First-principles data

compound, symmetry, case, experiment, method, remark, result
Ag2Br3Cl, Pm, -, -, r2SCAN+D3(BJ), -, heat of formation -0.49 eV per atom
ScBa2TaO6, Amm2, -, -, PET-OMAD-S (machine-learned potential), doubtful; without LO-TO splitting, highest optical phonon frequency at Γ 733 cm⁻¹
CaEu3Sn8, P-3m1, -, -, DFT-r2SCAN, -, total magnetic moment per atom 1.76 Bohr magnetons per atom
W2Ru2CN, Imm2, -, -, PET-OMAD-S (machine-learned potential), -, heat of formation 0.13 eV per atom
PbSi4C2Ge3, Imm2, -, -, DFT (LDA), doubtful: it includes the strain energy of another functional's geometry, heat of formation 0.28 eV per atom
Ag, -, -, "volume = 17.05 Å³/atom (293 K, diffraction)", DFT-HSE06, -, mean atomic volume 17.7 Å^3/atom
BN, P-6m2, at p = 3 GPa, "BN (hexagonal (α-BN), P63/mmc) at ambient pressure: thermal conductivity = 2.9 W/(m K) (along c)", rev-vdW-DF2, doubtful, κ_L along the c axis at 300 K 13.09 W m⁻¹ K⁻¹
Co3NiGeSi3, R3, -, -, mBEEF, -, density of states within about 0.2 eV of the Fermi energy 0.381 states/eV per atom